Computed values

The (110) surface of antifluorite Li2Se (8.5 Å thick layer) was studied in DFT (r2SCAN), where its surface energy equals 0.5 J/m². Within PET-OMAD-S (machine-learned potential), Sc3Ta3Al2N2 (Amm2) is found to have an energy of formation of -0.9 eV per atom. Within rVV10, LaMnSi (P4/nmm) is found to have a density of states within about 0.2 eV of the Fermi level of 0.718 states/eV per atom, a spin polarisation near the Fermi level of -58.45 % and a largest spin moment on one atom of 1.896 μB. In experiments on LaMnSi (P4/nmm), the ordered moment is 3.27 μB (powder, for Mn, 1.4 K, neutron diffraction). A neutral Sc vacancy (site 2 of 2) in Sc3InN4 (Cmmm) (32-atom cell, from the pure elements) was studied in DFT (r2SCAN) (remark: doubtful: it includes the strain energy of another functional's geometry), where its defect formation energy equals 9.8 eV. Within DFT (PBE), GeC7 (P-43m) is found to have a calculated widest gap near the Fermi level of 2.362 eV and a calculated gap between filled and empty levels of 2.362 eV. Within DFT (PBE), Pd3Zn (P63/mmc) is found to have a lattice constant a of 5.551 Å and a lattice constant c of 4.505 Å. Within DFT (PBE), the (100) surface of HfTi2 (C2/m) (15.9 Å thick layer) is found to have a work function of 3.4 eV. Within DFT (PBEsol), the Va(Hf)^× defect in HfZrO4 (P-4m2) (supercell size: 24 atoms) is found to have a net spin moment of the cell of 4 μB and a largest spin moment on one atom of 0.554 μB. The In(Cd) defect in CdAl2O4 (I41/amd) (site fraction 1/4) was studied in DFT (PBE) (remark: doubtful), where its net spin moment of the cell equals 0.115 μB and its largest spin moment on one atom equals 0.023 μB. Within PBE+D3(BJ), the Va(Ti)^× defect in TiPt2Se6 (P-3m1) (vs. pure elements, 36 atoms/cell) is found to have a defect formation energy of 4.8 eV. Within DFT (PBEsol), a sheet of MoTe2 is found to have a lattice constant a of 3.369 Å, a lattice constant b of 6.323 Å, a mean distance to the nearest neighbour of 2.717 Å, a height between the outermost atoms of 4.115 Å and a mean distance from Te to its 3 nearest neighbours of 2.741 Å. The (110) surface of ZnSe (12.0 Å thick layer) was studied in PBEsol+D3(BJ), where its electron affinity equals 3.9 eV. Experiment gives it an electron affinity of 4.12 eV ((110) face, photoemission ionisation energy minus band gap). Within PBE+D3(BJ), the In(Mo) defect in TiMoS4 (P-6m2) (site fraction 1/4) is found to have a density of states within about 0.4 eV of the Fermi level of 0.565 states/eV per atom. Within DFT (PBEsol), tetragonal TiH2 is found to have an energy of formation of -0.6 eV per atom. Experiment gives TiH2 (I4/mmm) a formation enthalpy of -144.3 kJ/mol (298.15 K). Bi substituting for Mo (site 1 of 3) in NbMo3S8 (Pmm2) (1 in 6) was studied in r2SCAN+D3(BJ), where its substitution energy equals 5.8 eV. The (001) surface of CrB-type NiB (5.9 Å thick layer) was studied in DFT (PBEsol), where its work function equals 5.3 eV. Within DFT (r2SCAN), the Bi(Sn) defect in stannite-type Cu2ZnSnS4 (site fraction 1/4) is found to have a substitution energy of 1.3 eV. Within DFT (PBE), a slab cut parallel to the (110) plane of InAs (thickness ≈ 11 Å, Sb substituted for the outermost As) is found to have an electron affinity of 4.0 eV. The (001) surface of NaCl-type CsI (15.6 Å thick layer) was studied in DFT (r2SCAN), where its surface energy equals 0.1 J/m². Within LDA+SOC, a sheet of TaS2 (R-3m) (2 layers) is found to have a work function of 5.4 eV. Experimentally, TaS2 (P63/mmc) has a work function of 5.6 eV. Within DFT (PBE), the (110) surface of rock-salt ZrN (Fm-3m) (6.5 Å film) is found to have a surface energy of 2.6 J/m². Within DFT (PBE), HfTiO4 (P21/c) is found to have a shortest distance between two atoms of 1.955 Å. Cd2MnS3 (P3m1) was studied in DFT (PBE) (remark: not the ground state), where its elastic constant C13 equals 38.08 GPa, its elastic constant C33 equals 88.48 GPa, its elastic constant C44 equals 14.86 GPa, its largest spin moment on one atom equals 4.149 μB and its Poisson's ratio (Hill average) equals 0.359. Within PBE+D3(BJ), a two-dimensional crystal of HfPtSSe3 (Pm) (1L) is found to have a cleavage energy of 0.5 J/m².